Computed values

SOGGA run on PbSnZnSe3 [P21/m] finished: calculated energy band gap = 0.43 eV
DFT-PBEsol run on MnFe15 [Pm-3m] finished: average volume per atom = 10.8 Å³ per atom
DFT-HSE06 run on TiPdGe [P-62m], +2.4% uniaxial strain along [0001], other dimensions held finished: calculated energy band gap = 0.00 eV
LDA (VWN) run on MgSmPd₄In₂ [R-3m] finished: calculated energy band gap = 0.00 eV
DFT-PBEsol run on In2Al5P3As4 [R3m] finished: calculated energy band gap = 0.74 eV
rVV10 run on Al₃InS₄F₄ [P3m1] finished: electron effective mass m* = 0.32 m_e
r²SCAN+D3(BJ) run on HfZrVSe₆ [R3] finished: density of states within about 0.2 eV of the Fermi energy = 0.364 states/eV per atom, spin polarisation near the Fermi level = 70.73 %, highest spin magnetic moment among all atomic sites = 1.467 Bohr magnetons
DFT-PBEsol run on Fe4Zr5Si3 [C2] finished: ΔH_f = -0.15 eV/atom
DFT-r2SCAN run on La2Mn2Al2C [C2/m], spins alternating (010) planes finished: magnetic moment per atom = 0.00 Bohr magnetons per atom
optB88-vdW run on LiNbTe₂ [P6₃/mmc] finished: ΔH_f = -0.68 eV/atom
HSE06+D3 run on SbAs₃Se₂Te₄ [Pm] finished: average volume per atom = 27.2 Å³ per atom
DFT (LDA) run on Ir₃Si [Fm-3m] (remark: doubtful: it includes the strain energy of another functional's geometry) finished: ΔH_f = 0.26 eV/atom [experimental value: Ir3Si (I4/mcm): formation enthalpy -36.7 kcal/mol (298 K)]
r²SCAN+D3(BJ) run on VTi2Pt2S10 [P-3m1], on the lattice of VSn2Pt2S10 finished: magnetic moment per atom = 0.07 Bohr magnetons per atom
MACE-MPA-0 (machine-learned potential) run on Mn₂CoGe [P4/mmm] finished: bulk modulus K = 129 GPa
PET-OMat-S (machine-learned potential) run on V3Mn4Si [R-3m], -2% uniaxial strain along [1-100] finished: average volume per atom = 11.5 Å³ per atom
vdW-DF-C09 run on Na₂ZnTiTe₄ [I-4] (remark: doubtful: it includes the strain energy of another functional's geometry) finished: ΔH_f = -0.55 eV/atom
rev-vdW-DF2 run on VSn3Se8 [P-3m1] finished: ΔH_f = -0.38 eV/atom
rev-vdW-DF2 run on TaNb5C3Se6 [Cm] (remark: doubtful: it includes the strain energy of another functional's geometry) finished: ΔH_f = -0.83 eV/atom
MACE-MPA-0 (machine-learned potential) run on LaGdGeN2O2 [P3m1] finished: average volume per atom = 17.4 Å³ per atom
PET-MAD-S 1.6 (machine-learned potential) run on WTa₂Al₈ [C2/m], -1% uniaxial strain along [001] finished: average volume per atom = 15.4 Å³ per atom
MACE-MPA-0 (machine-learned potential) run on Ba₂CoAgN₂ [Pmmm] finished: elastic-constant Debye temperature T_D = 230.2 K
M06-SX run on delafossite silver indium oxide [R-3m] finished: calculated minimum direct band gap = 2.942 eV [experimental value: smallest direct gap 3.0 eV (3-layer polytype, powder, diffuse reflectance)]
DFT-PBEsol run on KNaSrCaI₆ [R3] finished: calculated energy band gap = 3.92 eV
DD-r²SCANH run on CsPdO6Br [P312], +0.75% biaxial strain in the (11-20) plane finished: calculated energy band gap = 3.86 eV
DFT-PBEsol run on Mn₃ZnSeTe₃ [P3m1], on the lattice of Cd3ZnSeTe3 finished: magnetic moment per atom = 1.87 Bohr magnetons per atom
DFT-r2SCAN run on AlB2-type plutonium diboride [P6/mmm], +2% uniaxial strain along [0001] (remark: not the ground state) finished: magnetic moment per atom = 1.48 Bohr magnetons per atom
DFT-PBEsol run on TiWAs₂ [Pmc2₁] finished: ΔH_f = -0.51 eV/atom
DFT-r2SCAN run on Lu₂SSe₂ [Immm], -1% uniaxial strain along [001] finished: m_h* (harmonic average over directions) = 0.381 m_e, strain-induced change in total energy = 0.700 meV per atom, longitudinal stress in uniaxial tension (+) or compression (−) = -0.705 GPa
DFT-r2SCAN run on WCu₁₂ [Im-3] finished: ΔH_f = 0.30 eV/atom
rVV10 run on C₁₀H₁₀Cl₂CdN₆O₂ [P-1], +2.4% biaxial strain in the (001) plane finished: average volume per atom = 11.1 Å³ per atom
DFT-r2SCAN run on In₃N₂As [I-4m2] finished: density of states within about 0.2 eV of the Fermi energy = 0.145 states/eV per atom
DFT-PBEsol run on BaSrBi₄O₁₂ [C2/m] (remark: doubtful) finished: m_h* (harmonic average over directions) = 3.914 m_e